Crystal, Symmetry, System, observed, Method, Remark, Result
TiVO4, Pmc21, -, -, MS2, -, highest spin magnetic moment among all atomic sites 1.031 μB
MnGe3SSe3, Cm, -, -, HSE, not the ground state, highest spin magnetic moment among all atomic sites 4.484 μB
OsF6, R-3, -, -, PBEsol+SOC, -, highest spin magnetic moment among all atomic sites 1.210 μB; maximum magnitude of the site-projected orbital moment 0.484 μB
NiCr, "Pm3̄m, cubic", -, -, GGA-PBEsol, -, highest spin magnetic moment among all atomic sites 2.396 μB
Mn3Mg3Se2Te4, Cm, -, -, r²SCAN, -, highest spin magnetic moment among all atomic sites 4.425 μB
FeLiBr₂I₂, "C2, monoclinic", -1.5% (001) biaxial strain, -, rSCAN, -, highest spin magnetic moment among all atomic sites 3.714 μB
perovskite UKO₃, -, -, "ordered moment = 0.2 μB (for U, roughly, at a low temperature, by neutron diffraction, on a powder)", r2SCANh, -, highest spin magnetic moment among all atomic sites 0.881 μB
SmRbO₂, "R3̄m, rhombohedral", [0001] axis strained uniaxially by +1.5%, -, HSE, -, highest spin magnetic moment among all atomic sites 5.004 μB
BaVAs2O8, C2/m, +0.5% biaxial strain in the (001) plane, -, r²SCAN, -, highest spin magnetic moment among all atomic sites 0.991 μB; energy difference ΔE with respect to the unstrained lattice 0.209 meV per atom; avg. in-plane stress (+ = tension) 0.778 GPa
CoB₂O₄ (cobalt metaborate), "C2/c, monoclinic", up-up-down-down spin configuration, -, PBEsol+U, -, highest spin magnetic moment among all atomic sites 2.685 μB
UKF₆, "R3̄, rhombohedral", -, -, GGA-PBEsol, doubtful, highest spin magnetic moment among all atomic sites 0.839 μB
Mg7MnO8, P4/mmm, +1% uniaxial strain along [110], -, HSE, -, highest spin magnetic moment among all atomic sites 4.549 μB; median photon energy hν for optical transitions 14.46 eV